First-principles data

orthorhombic CdSiO<sub>3</sub> (cadmium metasilicate) (space group Pmn2<sub>1</sub>), external pressure of 2 GPa / r2SCAN meta-GGA / a-axis lattice constant: 2.984 angstrom / b-axis length: 3.858 angstrom / c lattice constant: 10.46 angstrom / volumetric mass density: 5.199 g/cm³ / mean NN distance: 1.720 angstrom / average Cd-site bond length (3 nearest neighbors): 2.124 angstrom [measured: CdSiO3 (orthorhombic) at ambient pressure: density 4.93 g/cm³ (298 K)]
trigonal Nb<sub>3</sub>SnPb<sub>2</sub>O<sub>9</sub> (space group P-3m1), -1.6% (0001) biaxial strain / r2SCAN meta-GGA / V/N: 13.3 A^3/atom
SnPbGe2 (space group P-4m2) / r2SCAN meta-GGA (remark: doubtful) / density of states within about 0.2 eV of the Fermi energy: 0.075 states/eV per atom
Y2InGaO6 (space group P-6m2), on the lattice of Sc2InGaO6 / GGA-PBEsol / mean NN distance: 2.002 angstrom / average Y-site bond length (6 nearest neighbors): 2.205 angstrom
orthorhombic W<sub>3</sub>TaN<sub>4</sub> (space group Amm2), +2% (001) biaxial strain / r2SCAN meta-GGA / theoretical band-gap energy: 0.00 eV
trigonal CrSSe (space group P3m1), -4.5% (0001) biaxial strain / GGA-PBEsol / total magnetic moment per atom: 0.70 μ_B/atom
cubic CoFe<sub>7</sub> (space group Im-3m), -1% strain applied along the [110] axis / GGA-PBE / V/N: 11.4 A^3/atom
PtSnS<sub>4</sub>, ultrathin sheet / HSE06@PBE / theoretical lowest direct bandgap: 2.561 eV
trigonal GeSi<sub>3</sub>C<sub>3</sub>Sn (space group P3m1), external pressure of 6 GPa / PET-OMat-S (machine-learned potential) / V/N: 13.4 A^3/atom
cubic ordered Al<sub>0.25</sub>Ga<sub>0.75</sub>Sb (space group P-43m), -1.2% strain applied along the [111] axis / GGA-PBE (remark: doubtful: the gap is so narrow that the bands may be crossed or inverted) / theoretical band-gap energy: 0.05 eV
B1 yttrium(III) nitride, -4.5% strain applied along the [110] axis / MACE-MPA-0 (machine-learned potential) / V/N: 14.4 A^3/atom [measured: unstrained YN (Fm-3m): volume 14.50 Å³/atom (diffraction)]
Sb<sub>6</sub>SSe<sub>4</sub>Te<sub>4</sub>, ultrathin sheet / r2SCAN meta-GGA / a-axis lattice constant: 7.173 angstrom / b-axis length: 12.43 angstrom / mean NN distance: 2.900 angstrom / thickness between the outermost atoms: 7.094 angstrom
trigonal ordered InP<sub>0.5</sub>As<sub>0.5</sub> (space group P3m1) / GGA-PBEsol / V/N: 26.8 A^3/atom
chalcopyrite CGSe / PET-MAD-S 1.6 (machine-learned potential) / V/N: 21.9 A^3/atom [measured: volume 21.76 Å³/atom (293 K, diffraction)]
monoclinic Bi<sub>2</sub>CTe (space group Cm) / GGA-PBE / density of states within about 0.2 eV of the Fermi energy: 0.159 states/eV per atom / mean Fermi speed: 4.397 10⁵ m/s
WZ gallium monoarsenide / GFN1-xTB (tight binding) / bulk elastic modulus: 56 GPa [measured: GaAs (F-43m): bulk modulus 75.5 GPa]
rutile SnO2 (space group P42/mnm), -1.6% biaxial strain in the (001) plane / GGA-PBEsol / V/N: 12.0 A^3/atom [measured: unstrained SnO2 (P42/mnm): volume 11.92 Å³/atom (diffraction)]
trigonal ordered In<sub>0.75</sub>Ga<sub>0.25</sub>Te<sub>0.25</sub>Se<sub>0.75</sub> (space group P3m1), -2% strain applied along the [0001] axis / HSE06@PBE / theoretical lowest direct bandgap: 0.788 eV
tetragonal ordered SrZr<sub>0.5</sub>Ti<sub>0.5</sub>O<sub>3</sub> (space group I4/m), +1% strain applied along the [001] axis / r²SCAN+D3(BJ)-ATM / theoretical band-gap energy: 3.11 eV
tetragonal ZnCu<sub>2</sub>O<sub>4</sub> (space group I4<sub>1</sub>/amd), +2% (110) biaxial strain / GGA-PBE / perpendicular strain ε<sub>⊥</sub> along the (110) normal: -2.053 %
rhombohedral ordered Cd<sub>0.5</sub>Zn<sub>0.5</sub>SnO<sub>3</sub> (space group R3), -1.5% (10-10) biaxial strain / SevenNet-l3i5 (machine-learned potential) / V/N: 12.5 A^3/atom
monoclinic GeSiN<sub>2</sub>O (space group Cm), -0.75% (100) biaxial strain / GGA-PBEsol / direction-averaged hole mass m<sub>h</sub> (harmonic mean): 1.782 m₀ / strain energy: 1.473 meV per atom / mean in-plane normal stress in the tension-positive convention: -2.211 GPa
orthorhombic Ga<sub>2</sub>SnO<sub>4</sub> (space group Ama2), +4.5% [001]/[100] shear strain / GGA-PBEsol / theoretical band-gap energy: 2.92 eV
orthorhombic TiAl<sub>3</sub> (titanium trialuminide) (space group Pmm2) / MACE-MPA-0 (machine-learned potential) / G<sub>H</sub>: 45.61 GPa / E<sub>Hill</sub>: 117.8 GPa / energy relative to the I4/mmm phase: 168.5 meV per atom / Poisson's ratio (Hill): 0.291 / longitudinal sound speed in the polycrystalline material: 6.827 km s⁻¹ / polycrystalline transverse sound velocity: 3.708 km s⁻¹ [measured: TiAl3 (tI8, I4/mmm): shear modulus 93 GPa (polycrystal, average of single-crystal constants); TiAl3 (I4/mmm): Young's modulus 215 GPa, Poisson's ratio 0.16 (single crystal)]